Calculated properties

Within r²SCAN, Ba1 Cu6 O8 (Fm-3m) is found to have a volume of 14.0 Å³/atom.
Within r²SCAN, Be1 C1 Ca1 (P6<sub>3</sub>/mmc) is found to have a volume of 12.3 Å³/atom.
AgI (silver iodide) (P-3m1) was studied in r2SCAN+D4, where its volume equals 32.5 Å³/atom. In experiments on AgI (P6mm), the volume is 34.45 Å³/atom (diffraction).
As1 Na1 Zn1 (P4/nmm) was studied in r²SCAN, where its volume equals 20.2 Å³/atom.
Within r²SCAN, Cu2Cd Laves phase (P63/mmc) is found to have a volume of 14.3 Å³/atom.
Au3 Cs4 F13 (C2) was studied in GGA-PBEsol, where its volume equals 20.9 Å³/atom.
Within r²SCAN, LaIrAl2Si (I4mm) is found to have a volume of 19.4 Å³/atom.
matlockite-type barium fluoroiodide (P4/nmm) was studied in r2SCAN+rVV10, where its volume equals 28.5 Å³/atom. Measurements on BaIF (P4/nmm) find a volume of 28.74 Å³/atom (diffraction).
Bi1 Na3 O8 V2 (P-3) was studied in r²SCAN, where its volume equals 14.9 Å³/atom.
CaCO<sub>3</sub> (calcium carbonate) (P6<sub>3</sub>22) was studied in optB86b-vdW, where its volume equals 12.4 Å³/atom. As measured, CaCO3 (R-3c) has a volume of 12.25 Å³/atom (295 K, diffraction).
Within r²SCAN, O4 Ti1 V1 (Cmmm) is found to have a volume of 10.1 Å³/atom.
Cr1 Mo2 O5 (P-1) was studied in r2SCAN+U, where its volume equals 11.4 Å³/atom.
Al1 Ga1 Ge2 Te2 (R3m) was studied in r²SCAN, where its volume equals 28.9 Å³/atom.
Within r²SCAN, Gd2Mg3Tl3 (Cmmm) is found to have a volume of 25.2 Å³/atom.
Ge1 Mn1 Ta1 (P-62m) was studied in GGA-PBE, where its volume equals 14.7 Å³/atom.
Cr1 Cs2 F4 (P4/mmm) was studied in HSE, where its volume equals 25.7 Å³/atom.
Within r²SCAN, As2 La1 Li2 (P-3m1) is found to have a volume of 23.3 Å³/atom.
Within r2SCAN+U, CuCr<sub>2</sub>O<sub>7</sub> (copper dichromate) (C2/c) is found to have a volume of 15.3 Å³/atom.
HfMnFeIn (F-43m) was studied in r²SCAN, where its volume equals 16.7 Å³/atom.
Within GGA-PBE, Hf1 Mn1 Si1 (P-62m) is found to have a volume of 14.7 Å³/atom.
Within GGA-PBE, Cu3 Li1 S4 Zr1 (P-43m) is found to have a volume of 19.9 Å³/atom.
Within HSEsol, NaLuS<sub>2</sub> (sodium lutetium sulfide) (R-3m) is found to have a volume of 21.2 Å³/atom. Experimentally, it has a volume of 21.49 Å³/atom (293 K, diffraction).
Within r²SCAN, Ni2 Rb1 Se2 (I4/mmm) is found to have a volume of 21.3 Å³/atom.
BeCO<sub>3</sub> (beryllium carbonate) (Pna2<sub>1</sub>) was studied in PBE0, where its volume equals 10.6 Å³/atom.